Simulation summary

According to PET-MAD-S 1.6 (machine-learned potential), IrSbSe (Pmn21, No. 31) (remark: without LO-TO splitting) has a highest Γ-point phonon frequency of 233 cm⁻¹. According to DFT-PBEsol, AlB2-type hafnium diboride has a cell volume per atom of 10 Å³/atom. In the lab, HfB2 (P6/mmm) shows a volume of 9.90 Å³/atom (diffraction). According to hybrid DFT (HSE06), AlAs (aluminum arsenide) has a calculated VBM–CBM gap of 2.1 eV. When it is measured, the band gap is 2.2 eV (298 K). According to r2SCAN-L, ordered W0.5Mo0.5O2 (Cmmm, No. 65) has a cell volume per atom of 11 Å³/atom.